Calculated properties

Calculations on tetragonal NaPdSe (#129) with r²SCAN yield a density of 5.73 g/cm³, a cohesive energy of 3.17 eV/atom and a states at Fermi level of 0.971 per eV per atom.

With r²SCAN+rVV10, we obtain for 211 MAX phase Zr2AlC a calculated band gap of 0.00 eV.

Calculations on orthorhombic Zr7F26 (#72) with r²SCAN yield a volume of 14.8 Å³ per atom.

With r²SCAN, we obtain for LiV3Os4 (Im-3m) a density of 14.52 g/cm³, a cohesive energy of 6.24 eV/atom and a states at Fermi level of 0.415 per eV per atom.

Calculations on hexagonal InAl2N3 (#186) with r²SCAN+rVV10 yield a density of 4.87 g/cm³ and a cohesive energy of 5.14 eV/atom.

Calculations on tetragonal CsRbS (#129) with r²SCAN+rVV10 yield a calculated least direct gap of 2.66 eV.

Calculations on SrSc2Te4 (P2/m) with r²SCAN+rVV10 yield a net magnetic moment of 0.00 μB per atom.

Calculations on cubic LiMgRhSn (#216) with isotropic Eliashberg theory in PBEsol yield a superconducting temperature by isotropic Eliashberg theory of 0.0 K.

With a calculation of effective masses (r²SCAN on HSE06's structure, without spin-orbit coupling), we obtain for tetragonal NaBeAs (#129) a mean hole mass of 0.36 mₑ, a density-of-states mass of the electrons of 1.70 mₑ, an electron mass in the lightest direction of 0.36 mₑ, an electron mass in the heaviest direction of 1.10 mₑ, an electrons' distance to the next band at their edge of 0.37 eV and a density-of-states mass of the holes of 1.89 mₑ.

Measurements on CaSi (Cmcm) find a resistivity of 282 μΩ cm (polycrystal, 273 K). Calculations on CrB-type calcium monosilicide (#63) with r²SCAN yield a resistivity at 300 K of 36.9 μΩ cm.

With r²SCAN, we obtain for orthorhombic NaHoTi2O6 (#57) a formation energy of -3.37 eV per atom.

Calculations on rhombohedral Ti2CN (#166) with GGA-PBEsol yield a phonon-limited resistivity at 300 K along the best direction of 11.74 μΩ cm, a ratio of the highest to the lowest resistivity by direction of 1.02, a phonon-limited resistivity at 77 K by Ziman's formula of 0.48 μΩ cm, a rise of the phonon-limited resistivity with temperature at 300 K of 0.508 % per K, a Drude lifetime of the electrons at 300 K of 10.5 fs and a plasma energy in PBEsol of 6.28 eV.